DFT results

crystal & space group & measured & method & volume [Å³/atom] \\
\hline
In2O3 & Pbcn & In2O3 (R-3c): volume 12.61 Å³/atom (diffraction) & r²SCAN & 12 \\
ZrTi2 & No. 187 & - & r²SCAN & 19 \\
Sc2AgAl & No. 225 & - & SevenNet-l3i5 (machine-learned potential) & 20 \\
Ga4Al2P3N3 & No. 21 & - & GGA-PBEsol & 15 \\
LaTi2TaO8 & No. 119 & - & GGA-PBE & 13 \\
zinc-blende SnC & - & - & SevenNet-l3i5 (machine-learned potential) & 16 \\
Sr2ZrTiO6 & Fm-3m & - & SevenNet-l3i5+D3(BJ) (machine-learned potential) & 13 \\
W3Mo2 & C2/m & - & PET-OMAD-S (machine-learned potential) & 16 \\